We ran r2SCAN on tetragonal Cu₂HgPbS₄ (I4̄2m) (-1% biaxial strain in the (001) plane) and found that its mean atomic volume is 22.1 Å³/atom.
When rhombohedral Tl₃SbS₃ (R3m) is calculated with r2SCAN, the mean atomic volume is 29.0 Å³/atom.
When Ge4SnSi2C (Pm) is calculated with r2SCAN, the mean atomic volume is 20.2 Å³/atom.
We ran r²SCAN+SOC on Hf2Ge (I4/mcm) (+3% uniaxial strain along [100]) (remark: doubtful) and found that its D(E) averaged from about 0.2 eV below to about 0.2 eV above EF is 0.311 states/eV per atom.
We ran r2SCAN on zinc blende gallium(III) arsenide (+2% biaxial strain in the (110) plane) and found that its strain energy Es is 8.707 meV atom⁻¹ and its mean in-plane normal stress in the tension-positive convention is 3.080 GPa.
We ran rev-vdW-DF2 on r-boron nitride (R3m) (at 1.5 GPa) and found that its theoretical energy band gap is 3.96 eV. Experimentally, BN (3-layer polytype, R3m) at ambient pressure has an optical gap of 5.95 eV (8 K, micro-photoluminescence).
When Ba3Ta2O8 (R-3m) is calculated with HSEsol, the theoretical direct gap Eg,dir is 5.974 eV.
We ran LDA on tetragonal Au₅GaSb (P4/mmm) and found that its D(E) averaged from about 0.2 eV below to about 0.2 eV above EF is 0.260 states/eV per atom.
When GaB2P3 (Imm2) is calculated with PET-MAD-S 1.6 (machine-learned potential), the formation energy per atom is -0.36 eV per atom.
We ran r2SCAN on Ba3SiS5 (I4/mcm) and found that its lowest Γ-point phonon frequency excluding acoustic modes (imaginary reported as negative) is 43.75 cm^-1, its average high-frequency dielectric constant is 4.784, its long-wavelength index of refraction (isotropic average) is 2.187 and its ne − no is 0.016.
When orthorhombic MgAlInS₄ (P222) is calculated with vdW-DF, the average electron effective mass is 0.25 m₀.
When rhombohedral ScBiSbInO₆ (R3) (at 6 GPa) is calculated with r2SCAN (remark: without LO-TO splitting), the highest optical phonon frequency at Γ is 696 cm^-1.
When orthorhombic NaLiClBr (Pmm2) is calculated with WC, the theoretical energy band gap is 4.38 eV.
When rhombohedral Mg₃Zn₄O₇ (R3m) (+2% biaxial strain in the (0001) plane) is calculated with PBEsol, the mean atomic volume is 12.1 Å³/atom.
We ran HSE06 on oP10-chromium tetraboride and found that its D(E) averaged from about 0.4 eV below to about 0.4 eV above EF is 0.066 states/eV per atom.
We ran r²SCAN+SOC on InGa5P3As3 (P3m1) and found that its harmonic average of the effective mass of holes over crystal directions is 0.223 m₀.
When triclinic MgCdPbSiPAs₃ (P1) is calculated with HSE06 (remark: doubtful: it includes the strain energy of another functional's geometry), the mixing enthalpy with respect to P1 Mg₂PbSiPAs₃ and P1 Cd₂PbSiPAs₃ is -0.202 meV atom⁻¹.
We ran PBEsol on orthorhombic Ta₂NiIrPt₂Zn₂ (C222) (remark: without LO-TO splitting) and found that its highest optical phonon frequency at Γ is 226 cm^-1.
We ran HSE06 on PtAu (P4/mmm) (3 + 3 superlattice) and found that its D(E) averaged from about 0.4 eV below to about 0.4 eV above EF is 0.650 states/eV per atom.
We ran LDA+SOC on tetragonal Sc₃CoAu₂ (P4/mmm) (on the lattice of Sc3CoPd2) and found that its D(E) averaged from about 0.2 eV below to about 0.2 eV above EF is 0.727 states/eV per atom.
We ran LDA on tetragonal Ir₁₀CoNi (I4/mmm) (remark: doubtful: it includes the strain energy of another functional's geometry) and found that its mixing enthalpy with respect to P4/mmm Ir₅Ni and P4/mmm Ir₅Co is 9.422 meV atom⁻¹.
When orthorhombic Tl₂Au₂Se₃S (Amm2) (+2.4% uniaxial strain along [010], other dimensions held) is calculated with r2SCAN (remark: without LO-TO splitting), the highest optical phonon frequency at Γ is 306 cm^-1.
When RhNi2Sn (P4/mmm) is calculated with HSEsol, the theoretical energy band gap is 0.00 eV.
We ran HSE06 on trigonal Ir₂Ni (P3̄m1) and found that its net magnetization is 0.33 μ_B/atom.